First-principles data

According to GFN1-xTB (tight binding), 1T-NbSe2 (space group P-3m1) has a volume per atom of 17 Å³ per atom. Experiment gives NbSe2 (P-6m2) a volume of 22.24 Å³/atom (diffraction).
According to PBE, orthorhombic SiGe (space group Pmma, No. 51) has a volume per atom of 22 Å³ per atom.
At the LDA level, trigonal TaSiC2 (space group P3m1, No. 156) (under uniaxial strain of -4.5% in the [11-20] direction) shows a volume per atom of 12 Å³ per atom.
At the PBEsol level, rhombohedral CdTiO3 (space group R-3c, No. 167) shows a volume per atom of 11 Å³ per atom. Measurements on CdTiO3 (Pna21) find a volume of 11.03 Å³/atom (diffraction).
According to LDA, monoclinic Sn3GeO4 (space group Cm, No. 8) has a volume per atom of 16 Å³ per atom.
At the PBEsol+D3(BJ) level, InGa3Se3S (space group P3m1) (at 3 GPa) shows a volume per atom of 22 Å³ per atom.
According to PBEsol, cubic Hg4SeS3 (space group P-43m, No. 215) has a volume per atom of 26 Å³ per atom.
According to PBE, hexagonal VMoN2 (space group P-6m2, No. 187) has a volume per atom of 9 Å³ per atom.